In the lab, Li3TaO4 (alloy, Fm-3m) shows a band gap of 4.65 eV. At the DFT-HSE06 level, Li3TaO4 (C2/m) shows a calculated band gap of 5.20 eV.
In the lab, BiSCl (Pnma) shows a band gap of 1.89 eV (experimental value quoted from Springer Materials). At the DD-RSH-CAM with spin-orbit coupling level, BiSCl (R-3m, No. 166) shows a calculated band gap of 1.85 eV.
Experimentally, AgTlCs2Cl6 (Fm-3m) has a band gap of 2.0 eV. At the DFT-HSE06 level, double perovskite AgTlCs₂Cl₆ shows a calculated band gap of 0.66 eV.
As measured, PtSbS (P213) has a band gap of 0 eV (a metal, no gap). At the r2SCAN+rVV10 level, PtSbS (P2₁3, No. 198) shows a calculated band gap of 0.00 eV.